formula, symmetry, case, lab value, functional, remark, result
tetragonal LaMn2Si2, "I4/mmm, No. 139", -, "net moment 0.688 μB/atom (give or take 0.08, the ferromagnetic component of a canted order, at 3 K, by neutron diffraction, on a powder)", HISS, -, net magnetic moment 1.67 μB per atom
monoclinic Zr4Mo, "C2/m, No. 12", -, -, r²SCAN, -, mean distance from the Zr site to its 14 nearest neighbours 3.262 Å
hexagonal Al4SiC4, "P63mc, No. 186", +2.25% uniaxial strain along [11-20], "unstrained Al4SiC4 (P63mc): volume 11.20 Å³/atom (298 K, diffraction)", r²SCAN+D3(BJ)-ATM, -, volume 11.3 Å³ per atom
rhombohedral SrLiCu2, "R-3m, No. 166", -, -, GGA-PBEsol, doubtful, density of states within about 0.2 eV of the Fermi level 0.361 states/eV per atom
hexagonal NaIF2, "P63/mmc, No. 194", -, -, HSE, without LO-TO splitting, highest zone-center phonon frequency 480 cm⁻¹
LiCN, R3m, -, -, HSE, -, calculated band gap 6.59 eV
SeS2, C2, -, -, DD-RSH-CAM, -, calculated smallest direct gap 3.024 eV
trigonal SrMg2P2, "P-3m1, No. 164", -, -, PBEsol+D3(BJ), -, calculated smallest direct gap 2.047 eV